* TlVTe3 (No. 20): TM volume 28.4 Å³/atom
* Al2SiSe (I-42d): r2SCAN volume 23.4 Å³/atom
* BaAuGe (No. 187): PET-OMat-S (machine-learned potential) volume 28.8 Å³/atom
* Mg2ZnO3 (No. 71), at 4 gigapascals: PET-OMat-S (machine-learned potential) volume 9.6 Å³/atom
* Al4N3As (No. 156), at 3 gigapascals: TM volume 12.7 Å³/atom
* TiP-type ZrAs, at 5 gigapascals: PET-OMAD-S (machine-learned potential) volume 19.1 Å³/atom [expt.: ZrAs (P63/mmc) at ambient pressure: volume 20.16 Å³/atom (diffraction)]
* MgTa2Zr (No. 99): LDA volume 18.9 Å³/atom
* HfVF6 (Fm-3m): r2SCAN volume 16.8 Å³/atom [expt.: volume 16.25 Å³/atom (diffraction)]
* MgZnCdSe3 (No. 1): SOGGA volume 25.3 Å³/atom
* CoNiCuAl3 (No. 38): HSE06 volume 12.4 Å³/atom
* Cd3MgSSe3 (Pm): HSE06 volume 27.4 Å³/atom
* Li3PSe4 (No. 215): HSE06 volume 31.1 Å³/atom